Calculated properties

PET-OMAD-S (machine-learned potential) gives ZnGaAlSe3Te [No. 1] a cell volume per atom of 25.1 Å3/atom.

SOGGA predicts that Sr3W2O9 [No. 166] has a cell volume per atom of 12.6 Å3/atom.

HSE06 gives Pb4Cd2S3Se3 [No. 12] (+2.25% [010] uniaxial strain) a cell volume per atom of 26.1 Å3/atom.

LDA gives CaO3 [No. 41] ((001) biaxial strain, ε = +1.5%) a cell volume per atom of 11.5 Å3/atom.

optPBE-vdW predicts that TaPdGe [P-62m] has a cell volume per atom of 16.2 Å3/atom.

MACE-MPA-0 (machine-learned potential) predicts that AgHf2Ti [P4/mmm] has a cell volume per atom of 19.8 Å3/atom.

HSE06 predicts that mercury indium selenide [No. 111] has a cell volume per atom of 29.6 Å3/atom. Experiment gives HgIn2Se4 (I-4) a volume of 28.00 Å³/atom (diffraction).

LDA predicts that diarsenic triselenide [No. 166] ((0001) biaxial strain, ε = +2.4%) has a cell volume per atom of 22.1 Å3/atom. Experiment gives unstrained As2Se3 (P21/c) a volume of 25.93 Å³/atom (diffraction).

optPBE-vdW gives TaIrAl [No. 74] a cell volume per atom of 15.7 Å3/atom.

PBEsol gives HfRhPtIn [No. 119] a cell volume per atom of 16.7 Å3/atom.

rev-vdW-DF2 gives boron monosulfide [No. 42] a cell volume per atom of 13.7 Å3/atom.

r2SCAN predicts that Mn2Al [No. 140] (remark: not the ground state; doubtful) has a cell volume per atom of 12.2 Å3/atom.